Calculated properties

r2SCAN+U gives CrCl2 (space group #148) a V/N of 24.0 Å^3/atom. When CrCl2 (Pnnm) is measured, the volume is 22.88 Å³/atom (diffraction).
GGA-PBE predicts that L12 FePd3 has a D_calc of 10.58 g cm⁻³, an atomization energy per atom of 4.11 eV atom⁻¹ and a total DOS at the Fermi energy of 0.66 per eV per atom.
DD-RSH-CAM with spin-orbit coupling gives Pb2BrCl3 (space group #26) a computed energy by which the lowest direct gap exceeds the band gap with the DD-RSH-CAM functional of 0.30 eV.
HSE gives BeSO4 (space group Cc) a net spin moment of 0.00 μB/atom.